Simulation summary

r2SCAN+D3(BJ)-ATM+SOC predicts that Sn at the Al position in AlZn2AgLa4 [R-3m, no. 166] (1 in 4) (remark: doubtful: it includes the strain energy of another functional's geometry) has a substitutional energy of -0.89 eV.
MS0 predicts that a (100)-oriented ZnAg2SiO4 surface [I-4, no. 82] (9.9 Å film) has a CBM depth below vacuum of 5.18 eV.
DFT (LDA) predicts that Sb substituting for Si (site 1 of 3) in breyite (CaSiO3) [P-1] (1 in 6) has a calculated maximum gap around the Fermi energy of 2.700 eV and a calculated highest occupied to lowest unoccupied eigenvalue gap of 0.194 eV.
AM05 predicts that a neutral Ge antisite on the Te site in Sc10Ge3Te3 [P-62m, no. 189] (32-atom cell) has an electronic DOS in a window of about ±0.4 eV centered on the Fermi energy of 0.823 states/eV per atom.
DFT (r2SCAN) predicts that Pt at the Ta position in wolframite indium tantalate (1 in 4) has a net spin magnetisation per cell of 1 Bohr magnetons and a largest local spin magnetic moment μ_spin of 0.326 Bohr magnetons.
SG4 predicts that the (010) surface of CsPbAs [R3m] (15.3 Å film) has a CBM depth below vacuum of 2.22 eV.
GFN1-xTB (tight binding) predicts that the neutral H interstitial in W2S3Se [Imm2, no. 44] (24-atom cell) (remark: doubtful: it relaxed to a cell whose proportions differ from the given one's by over 8%) has a calculated maximum gap around the Fermi energy of 0.957 eV and a calculated highest occupied to lowest unoccupied eigenvalue gap of 0.000 eV.
DFT (LDA) gives Ti2Se3 [P21/m, no. 11] (remark: doubtful: it includes the strain energy of another functional's geometry) a ΔE_f of -1.23 eV atom⁻¹.
hybrid DFT (HSE06) predicts that Mn at the Cu position in α-copper gallium oxide (7.69% Mn) has a calculated maximum gap around the Fermi energy of 1.400 eV, a calculated highest occupied to lowest unoccupied eigenvalue gap of 0.436 eV, a net spin magnetisation per cell of 4 Bohr magnetons and a largest local spin magnetic moment μ_spin of 3.747 Bohr magnetons. In experiments on undoped CuGaO2 (R-3m), the band gap is 2.55 eV (powder, optical absorption).
PET-OMAD-S (machine-learned potential) gives the (110) surface of Ru4RhPt3 [P4mm] (3.8 Å film) a surface energy per unit area of 2.59 J/m^2.
DFT-PBEsol gives a (001)-oriented GaFrS2 surface [C2/c, no. 15] (10.9 Å film) an ionization potential of 5.28 eV.
BEEF-vdW predicts that Ga at the Zn position in ZnY3N [Pnma, no. 62] (1 in 8) (remark: doubtful: it includes the strain energy of another functional's geometry) has a substitutional energy of -0.61 eV.
WC predicts that a (10-10)-oriented Cu3Co2Ti3 surface [P-62m, no. 189] (5.6 Å film) has an electronic DOS in a window of about ±0.2 eV centered on the Fermi energy of 1.145 states/eV per atom.
PET-OMat-S (machine-learned potential) gives CaMo2O6 [C2/m] (remark: doubtful: it relaxed to a cell whose proportions differ from the given one's by over 8%) an incompressibility of 52 GPa.
optB86b-vdW predicts that La at the Hf position (site 1 of 2) in TaHf4Se10 [P-1, no. 2] (1 in 8) has an electronic DOS in a window of about ±0.4 eV centered on the Fermi energy of 0.243 states/eV per atom.
HSE06+D3(BJ) predicts that a sheet of TaHf2Se6 [R-3, no. 148] (3 layers) has a calculated band-gap energy of 0.00 eV.
DFT (LDA) predicts that a neutral Hf-site vacancy in Al3RuHf2 [R-3m, no. 166] (24-atom cell, from the pure elements) (remark: doubtful: it includes the strain energy of another functional's geometry) has a defect formation energy of 3.09 eV.
DFT-PBEsol predicts that a (010)-oriented Al3GaInSb5 surface [Cm, no. 8] (6.6 Å film) has a CBM depth below vacuum of 4.82 eV.
PET-OMat-S (machine-learned potential) predicts that Al2Cu3Au [I41/amd, no. 141] has a wavenumber of the lowest-lying optical phonon at the Brillouin zone centre (negative if imaginary) of 55.51 cm^-1.
WC gives a neutral Cu antisite on the Nb site in CuMoNb2 [P4/mmm, no. 123] (32-atom cell) an electronic DOS in a window of about ±0.4 eV centered on the Fermi energy of 0.778 states/eV per atom.
r2SCAN+D3(BJ) predicts that a sheet of neptunium triiodide [Cmcm, no. 63] (3 layers) has a largest local spin magnetic moment μ_spin of 3.867 Bohr magnetons.
DFT (r2SCAN) gives a (100) film of NiSr2O3Cl (about 8 Å thick, with Co for the outermost Ni) a magnetic moment of 0.39 μ_B/atom.
DFT-PBEsol gives a neutral Ag antisite on the Ge site in Ag3Ca4Ge [R-3m, no. 166] (32-atom cell, from the pure elements) a defect formation energy of 0.97 eV.
hybrid DFT (HSE06) gives Ga4Rh4Zr3HfMg4 [P-43m, no. 215] an electronic DOS in a window of about ±0.4 eV centered on the Fermi energy of 0.356 states/eV per atom.
DFT-PBEsol predicts that CaCuIn2 [Cmcm] has a cell volume per atom of 21.5 Å3/atom. As measured, CaCuIn2 (Cmcm) has a volume of 22.09 Å³/atom (diffraction).
hybrid DFT (HSE06) predicts that Hf substituting for Sc in wolframite-type ScNbO4 [P2/c] (1 in 4) has a calculated maximum gap around the Fermi energy of 3.837 eV, a calculated highest occupied to lowest unoccupied eigenvalue gap of 0.765 eV, a net spin magnetisation per cell of 1 Bohr magnetons and a largest local spin magnetic moment μ_spin of 0.525 Bohr magnetons. As measured, undoped ScNbO4 (monoclinic wolframite-type, P2/c) has a band gap of 4.8 eV (powder, UV-vis diffuse reflectance).
PBEsol+U predicts that ULi2Br6 [C2/m, no. 12] has a calculated band-gap energy of 2.75 eV.
PBEsol+D3(BJ) predicts that a (100)-oriented aluminum antimonide surface [P42/mnm, no. 136] (18.7 Å film) (remark: doubtful: it includes the strain energy of another functional's geometry) has a surface energy per unit area of 0.56 J/m^2.
DFT (r2SCAN) predicts that a neutral Sb-site vacancy (next to 2 Al and 2 Ga) in AlGa3Sb4 [Amm2, no. 38] (32-atom cell, from the pure elements) (remark: doubtful: it includes the strain energy of another functional's geometry) has a defect formation energy of 3.59 eV.
DFT (r2SCAN) gives a (0001)-oriented AgPt2Sc4 surface [R-3m, no. 166] (14.8 Å film) a work function φ of 2.71 eV.
hybrid DFT (HSE06) predicts that a neutral Au antisite on the Ag site in Ag2Au6Ge [Cmmm, no. 65] (27-atom cell, from the pure elements) (remark: doubtful: it includes the strain energy of another functional's geometry) has a defect formation energy of -0.03 eV.
hybrid DFT (HSE06) predicts that Ag at the Si position in C40 chromium disilicide (1 in 18) (remark: doubtful: a missing or small moment may come from starting with too little spin, or none) has a calculated highest occupied to lowest unoccupied eigenvalue gap of 0.000 eV.